Calculated properties

When TlBiPo2 in P63/mmc is calculated with HSE06 with spin-orbit coupling, the computed band-gap energy is 0.00 eV.
When HT-cuprous cyanide is calculated with r2SCAN, of the electrons alone, the optical refractive index is 1.960 and the birefringence Δn is 0.666. In the lab, CuCN (orthorhombic, C2221) shows a refractive index of 2.07 (at 589 nm, greatest principal value).
When thiazyl fluoride trimer in R-3, #148 is calculated with r2SCAN+D4, the cell volume per atom is 15.2 Å³/atom.
When Tl4HgSe3 in Ibam is calculated with r2SCAN+rVV10, the cell volume per atom is 28.6 Å³/atom.
We ran r²SCAN on Ga2CuLiSe4 in I-4, #82 and found that its theoretical density is 4.87 g cm⁻³, its formation energy ΔE_cp relative to the most competing phases is 5 meV atom⁻¹ and its cohesive energy E_c is 3.47 eV per atom.
We ran r²SCAN on TaLa3O4N2 in Pc, #7 and found that its theoretical density is 7.47 g cm⁻³ and its cohesive energy E_c is 6.92 eV per atom.
When Sn2MnO6 in P-42_1m, #113 is calculated with r2SCAN+U, the computed minimum direct band gap is 1.20 eV.
When Ga2PdS4 in I4/m, #87 (start: r²SCAN) is calculated with GW (G0W0 from r2SCAN), the computed band-gap energy is 2.99 eV.
We ran r2SCAN+rVV10 on BaCaP2O6 in P312 and found that its ΔE_f is -2.89 eV per atom.
When potassium palladium(II) chloride in P4/mmm, #123 is calculated with HSE06 with spin-orbit coupling, the computed band-gap energy is 3.20 eV. As measured, K2PdCl4 (P4/mmm) has an optical gap of 1.83 eV (single crystal, 8 K, optical absorption).
We ran r2SCAN+U on Cs2CuMnF6 in I4/mmm and found that its largest site-resolved magnetic moment is 4.16 μ_B and its magnetization is 0.43 T.
We ran r2SCAN+U on KMnVO4 in R-3 and found that its theoretical density is 3.11 g cm⁻³ and its formation energy ΔE_cp relative to the most competing phases is -35 meV atom⁻¹.